According to SevenNet-0 (machine-learned potential), LaTaO4 in Cmc2_1, No. 36 (+1% [010] uniaxial strain) has a cell volume per atom of 14.2 Å^3/atom. In the lab, unstrained LaTaO4 (Cmc21) shows a volume of 13.70 Å³/atom (diffraction). According to sX-LDA, InSbS2Se in P2_1/m, No. 11 has a cell volume per atom of 25.8 Å^3/atom. At the optPBE-vdW level, Ba2CaSr3F6 in C2/m, No. 12 shows a cell volume per atom of 26.7 Å^3/atom. According to PET-OMat-S+D3(BJ) (machine-learned potential), hexagonal close-packed Ar (at a pressure of 8 GPa) has a cell volume per atom of 27.5 Å^3/atom. According to r2SCAN meta-GGA, RuRh in P-6m2, No. 187 has a cell volume per atom of 13.6 Å^3/atom. At the rVV10 level, Zr2SSeTe2 in P3m1, No. 156 (-1% [11-20] uniaxial strain) shows a cell volume per atom of 27.9 Å^3/atom. At the LAK level, Ti3Rh in Fm-3m, No. 225 (remark: not the ground state; doubtful: the cells may be in different spin or electronic states, so their differences needn't come from the stated change) shows a cell volume per atom of 16.5 Å^3/atom. At the HSE03 level, Al5N2P2As in R3m, No. 160 (-3% [1-100] uniaxial strain) shows a cell volume per atom of 16.3 Å^3/atom.